Within DFT (r2SCAN), Co3Ni (space group Fm-3m) is found to have a maximum atomic magnetic moment μ$_{max}$ of 2.10 μB, a magnetization of 1.71 T, a magnitude of the spin polarisation of the Fermi-level density of states of 66 % and a lowest energy among non-FM spin configurations, referenced to FM of 161 meV per magnetic atom. Experiment gives KCrSe2 (R-3m) a saturation moment per atom of 0.6825 μB (in a saturating field, 2 K, vibrating-sample magnetometry). Within r²SCAN+rVV10, KCrSe2 (space group Fd-3m) is found to have a maximum atomic magnetic moment μ$_{max}$ of 3.10 μB, a magnetization of 0.38 T and a lowest energy among non-FM spin configurations, referenced to FM of 28 meV per magnetic atom.